Simulation summary

## Sr2Cu2ZnO2Se2 (space group I4/mmm, No. 139)
DFT-PBEsol results
calculated lowest direct band-gap energy E_dir: 0.711 eV
experiment: band gap = 2.2 eV

## FeNiAl2 intermetallic (space group P4/mmm, No. 123)
mBEEF results
near-Fermi-level density of states (DOS, window half-width ≈ 0.2 eV): 0.363 states/eV per atom
Fermi velocity averaged over the Fermi surface: 4.389 10⁵ m/s

## YRuO3 (space group Pnma), +2.4% biaxial strain in the (010) plane
DFT-r2SCAN results
net magnetization: 0.20 μB per atom

## PtPd2Al (space group P4/mmm)
PET-MAD-S 1.6 (machine-learned potential) results
remark: without LO-TO splitting
highest Γ-point phonon frequency: 237 cm⁻¹

## ScGaAlN3 (scandium gallium aluminum nitride) (space group Imm2, No. 44), uniaxial strain ε = -0.75% along [010]
DFT-r2SCAN results
remark: without LO-TO splitting
highest Γ-point phonon frequency: 650 cm⁻¹

## LiZnP (space group F-43m), -2% biaxial strain in the (111) plane
DFT-r2SCAN results
cell parameter a: 5.641 angstrom
mass per unit volume: 3.823 g/cm³
average distance from each atom to its closest neighbor: 2.431 angstrom
d_min(Li–first shell): 2.434 angstrom
distance from lithium to the furthest atom in its first coordination sphere: 2.469 angstrom
out-of-plane strain normal to (111): 0.757 %
experiment: unstrained LiZnP (antifluorite type, F-43m): a = 5.78 Å

## Sn4PbTe5 (space group I4)
DFT-PBEsol results
C44: 15.82 GPa
ν_H: 0.238
polycrystalline longitudinal sound velocity: 3.502 km/s
transverse wave speed c_T in a polycrystalline solid: 2.052 km/s
θ_D^el: 214.4 K

## C40 tantalum digermanide
DFT (LDA) results
calculated band gap: 0.00 eV
experiment: band gap = 0 eV (C40, a metal, no gap)

## HfZrSe10 (hafnium zirconium selenide) (space group Amm2, No. 38)
r2SCAN+D3(BJ) results
mean Hf–neighbor distance (8 nearest neighbors): 2.723 angstrom

## Rb3ScBr6 (space group R-3)
DFT-r2SCAN results
remark: doubtful
electron band mass: 3.58 m_e

## AgAuCuZn intermetallic (space group Pmmm, No. 47)
DFT (LDA) results
average volume per atom: 14.0 A^3/atom

## TaVN2 (tantalum vanadium nitride) (space group P31m, No. 157)
DFT-HSE06 results
remark: doubtful
calculated lowest direct band-gap energy E_dir: 0.669 eV

## TiNiGa (space group P-62m), +0.5% biaxial strain in the (10-10) plane
DFT-HSE06 results
average volume per atom: 13.7 A^3/atom
experiment: unstrained TiNiGa (P-62m): volume = 14.08 Å³/atom (diffraction)

## InSb3STe5 (space group Pm, No. 6), using the BiSb3STe5 cell parameters
MACE-MPA-0+D3(BJ) (machine-learned potential) results
remark: without LO-TO splitting
highest Γ-point phonon frequency: 177 cm⁻¹

## SrMn2C2 (space group I4/mmm)
r2SCAN+SOC results
net magnetization: 0.82 μB per atom

## Cu5Ga intermetallic (space group Cmmm, No. 65), +2% (001) biaxial strain
PET-OMat-S (machine-learned potential) results
energy relative to the unstrained structure: 2.868 meV atom⁻¹
mean in-plane stress σ_∥ (positive = tensile): 1.759 GPa